Computed values

[PBEsol+D3(BJ)] Cl3 In4 N3 [Cm, monoclinic] (remark: doubtful: the gap is so narrow that the bands may be crossed or inverted): calculated energy gap = 0.10 eV
[RPBE] Ag1 Al1 Au1 [R3m, rhombohedral], (11-20) face, 5.9 Å film: calculated energy gap = 0.00 eV
[r2SCAN+D3(BJ)] Hf2SnS6 [P-3m1], Cl substituting for S (site 3 of 3), 1 in 24: a = 3.625 Å, lattice constant c = 17.69 Å, ⟨dNN⟩ (dopant site, 3-fold coordination) = 2.653 Å, change in average atomic volume = -0.345 %
[PBEsol] Cd1 Mg1 O3 Zn1 [P3m1, trigonal], (11-20) face, 5.0 Å film: γ_surf = 1.01 J/m^2
[EAM (force field)] Co1 Fe2 Pd1 [P4/mmm, tetragonal] (remark: without LO-TO splitting): highest optical phonon frequency at Γ = 283 cm^-1
[PBE] ordered Zr0.5Ti0.5Si [P21/m, monoclinic], (1 0 0) face, 15.4 Å film (remark: doubtful: it includes the strain energy of another functional's geometry): γ_surf = 1.79 J/m^2
[r²SCAN] K1 S2 Y1 [R-3m, rhombohedral], phosphorus substituting for sulfur, 1 in 26: calculated widest DOS gap near the Fermi level EF = 2.136 eV, calculated E_gap (HOMO-LUMO) = 0.000 eV; vs measured: K1 S2 Y1 (R-3m): band gap 4.01 eV (doped, band edge in photoluminescence excitation)
[PBE] rhombohedral BFO, neutral iron vacancy, 30-atom cell, from the pure elements: defect formation enthalpy ΔHf = 3.04 eV
[r²SCAN] ordered Mg0.4Zn0.6O [Cm, monoclinic], gold substituting for magnesium (site 2 of 2), 25% Au: cell spin magnetic moment = 0.974 μB, maximum spin magnetic moment on a single atom = 0.370 μB
[r2SCAN+rVV10+SOC] Cd6 S1 Se5 [P31m, trigonal] (remark: doubtful: it includes the strain energy of another functional's geometry): enthalpy of mixing ΔH_mix from the P63mc end members CdSe and CdS = 1.558 meV per atom
[BLYP] Au2 Cu1 Pt3 [C2/m, monoclinic], (1 0 0) face, 8.6 Å film (remark: doubtful: it includes the strain energy of another functional's geometry): γ_surf = 1.06 J/m^2
[LDA] Mg2 O6 Sn1 Ti1 [R3, rhombohedral], neutral tin vacancy, 40-atom cell, from the pure elements (remark: doubtful: it includes the strain energy of another functional's geometry): defect formation enthalpy ΔHf = 10.56 eV
[PBE+D3] Al2 Li1 Na1 O4 [Pc, monoclinic]: calculated widest DOS gap near the Fermi level EF = 4.029 eV, calculated E_gap (HOMO-LUMO) = 4.029 eV
[r²SCAN] Zr2CSn MAX phase, boron substituting for carbon, 1 in 8 (remark: doubtful): ΔE_sub = 0.84 eV
[r²SCAN] MoAl12 [Im-3], (001) surface, 11.3 Å film: density of states within about 0.2 eV of the Fermi energy = 0.410 states/eV per atom
[PBE+D3(BJ)] C1 Cs2 Ge1 S1 [P-6m2, hexagonal], antimony substituting for germanium, 1 in 7: density of states within about 0.4 eV of the Fermi energy = 0.437 states/eV per atom
[PBE] orthorhombic CoTe2 [Pnnm], Ni substituting for Co, 12.5% Ni: a = 5.349 Å, b = 6.312 Å, lattice constant c = 3.927 Å, ⟨dNN⟩ (dopant site, 6-fold coordination) = 2.626 Å, change in average atomic volume = 0.507 %
[PBE] ordered Fe2As0.5P0.5 [P4mm, tetragonal], tin substituting for arsenic, 1 in 4 (remark: not the ground state): a = 3.590 Å, lattice constant c = 5.828 Å, ⟨dNN⟩ (dopant site, 9-fold coordination) = 2.609 Å, change in average atomic volume = 2.563 %
[HSE06@PBE] ordered In0.5Ga0.5P [P3m1, trigonal], (11-20) face, 6.1 Å film: electron affinity = 4.19 eV
[r2SCAN+rVV10] Sb2S3 (antimony(III) sulfide) [R-3m, rhombohedral], 2D sheet, 2 layers: ionisation energy = 5.71 eV
[vdW-DF-cx] Ni2B (dinickel boride) [I4/mcm, tetragonal], (1 0 1) face, 8.0 Å film: density of states within about 0.2 eV of the Fermi energy = 0.615 states/eV per atom
[GFN1-xTB (tight binding)] ordered Ge0.125Si0.875 [P-42m, tetragonal], under -2.25% of biaxial strain in the (001) plane: calculated E_gap (HOMO-LUMO) = 0.000 eV
[PET-MAD-S 1.6+D3(BJ) (machine-learned potential)] body-centered tetragonal carbon: volume = 5.9 Å3/atom; vs measured: C (Fd-3m): volume 5.67 Å³/atom (323 K, diffraction)
[rVV10] Cd1 Pb1 Te2 [P63mc, hexagonal], 2D sheet, 2 layers: cleaving energy = 1.05 J/m^2